{"formula": "CN2Nb6", "sg": "P-3m1", "case": "-1% (0001) biaxial strain", "xc": "r²SCAN", "volume [Å³ per atom]": 13.7}
{"formula": "strontium silver silicide (SrAg2Si2)", "sg": "I4/mmm", "case": "+2% (001) biaxial strain", "xc": "PET-OMAD-S (machine-learned potential)", "volume [Å³ per atom]": 20.0, "experiment": "unstrained SrAg2Si2 (I4/mmm): volume = 20.11 Å³/atom (diffraction)"}
{"formula": "Mg5ZnO6", "sg": "Cmmm", "case": "at 12 GPa", "xc": "HSE06@PBE", "theoretical smallest direct gap [eV]": 6.258}
{"formula": "titanium osmium telluride (TiOsTe)", "sg": "F-43m", "xc": "GW (G0W0@PBE)", "theoretical band gap [eV]": 0.67}
{"formula": "AlFeO6Sb2", "sg": "Pmm2", "xc": "LAK", "remark": "not the ground state; doubtful", "mean electron effective mass [electron masses]": 2.48}
{"formula": "Ag6I2STe", "sg": "C2", "xc": "PET-OMAD-S (machine-learned potential)", "formation energy [eV per atom]": -0.08}
{"formula": "iron palladium arsenide (Fe2PdAs)", "sg": "I-4", "xc": "GGA-PBE", "lattice constant a [Å]": 9.840, "lattice constant c [Å]": 4.571}
{"formula": "magnesium thallium aluminum iodide (Mg2TlAlI8)", "sg": "Cmmm", "xc": "HSE06@PBE", "theoretical band gap [eV]": 0.99}